Formula, Symmetry, Theory, Result, experimental value
La7Ti8RuSb8O48, "C2, No. 5", r2SCANh, maximum magnetic moment on an individual atom 2.05 μ_B; magnetisation μ0M 0.04 T, -
UPd2Ge2, "I4/mmm, No. 139", r²SCAN, "maximum magnetic moment on an individual atom 2.56 μ_B; magnetisation μ0M 0.00 T; abs(P(EF)) 0.00 %; lowest energy among non-FM spin configurations, referenced to FM -55 meV per magnetic atom", "ordered moment = 1.97 μB (powder, for U, 4.2 K, neutron diffraction)"